At the LAK level, Ba2RuNbO6 [#123] shows a net spin moment of 0.1 μB/atom.

At the DFT (PBE) level, CrMn2GaN [#123] (-3% biaxial strain parallel to (001)) shows a net spin moment of 0.4 μB/atom.

At the PBE+U level, BaFeO3 [P63/mmc] shows a net spin moment of 0.8 μB/atom. When BaFeO3 (cubic perovskite, Pm-3m) is measured, the saturation moment per atom is 0.7 μB (powder, in a saturating field, magnetisation).

According to DFT (PBEsol), rhombohedral NiF3 [#167] has a net spin moment of 0.2 μB/atom.

At the DFT-LDA level, MnFe3Ge8 [#21] (uniaxial [010] strain of +2%) shows a net spin moment of 0.3 μB/atom.

At the DFT (PBE) level, a sheet of MoZrTaTe6 shows a net spin moment of 0.0 μB/atom.

According to vdW-DF-C09, HfVTi2O8 [#65] (+1.6% strain along [100], no Poisson relaxation) has a net spin moment of 0.1 μB/atom.

At the r2SCAN meta-GGA level, wolframite-type MnMoO4 shows a net spin moment of 0.0 μB/atom.

At the DFT (PBEsol) level, CrNiHgZn [#99] (8 GPa) shows a net spin moment of 0.9 μB/atom.

At the r2SCAN meta-GGA level, HfVO4 [P21212] shows a net spin moment of 0.2 μB/atom.

According to DFT (PBE), BiFeO3 [#161] (-1% biaxial strain parallel to (0001)) (remark: not the ground state) has a net spin moment of 0.8 μB/atom. As measured, BiFeO3 (perovskite) has a saturation moment per atom of 0.01 μB (in a saturating field, 5 K, weak ferromagnetism of canted antiferromagnet, epitaxial film, SQUID magnetometry).

At the r2SCAN meta-GGA level, VSnSe4 [P3m1] shows a net spin moment of 0.2 μB/atom.

At the DFT (PBE) level, CrMoN2 [#166] (in the TiMoN2 lattice) shows a net spin moment of 0.7 μB/atom.

At the DFT (PBEsol) level, a sheet of Hf2VSe6 (-1.2% biaxial strain in its plane) shows a net spin moment of 0.1 μB/atom.

According to DFT-LDA, Fe3SSe2 [#164] has a net spin moment of 0.9 μB/atom.

At the LDA (VWN) level, CdCl2-type NiCl2 [#166] (-1% biaxial strain parallel to (0001)) shows a net spin moment of 0.7 μB/atom.

At the PBEsol+U level, La2TiCoO6 [Fm-3m] shows a net spin moment of 0.3 μB/atom.

According to AM05, CdCrMnO4 [#15] (shear strain of +3.6% between the [100] and [010] directions) has a net spin moment of 0.0 μB/atom.

According to DFT-LDA, Mn3CuAs2 [#99] (+3.6% strain along [110], no Poisson relaxation) has a net spin moment of 1.2 μB/atom.

According to LAK, HfVN2 [P4/mmm] (spins ferromagnetic) has a net spin moment of 0.6 μB/atom.

At the LDA (VWN) level, VSe2 [#164] (remark: doubtful) shows a net spin moment of 0.0 μB/atom.

According to r2SCAN meta-GGA, TiV3O8 [#10] (15 GPa) has a net spin moment of 0.2 μB/atom.

According to r2SCAN meta-GGA, K2MnNiF6 [#160] has a net spin moment of 0.2 μB/atom.

According to RPBE, Cd4Mn2Se3Te3 [Pm] (-3.6% biaxial strain in the (001) plane, other dimensions held) has a net spin moment of 0.8 μB/atom.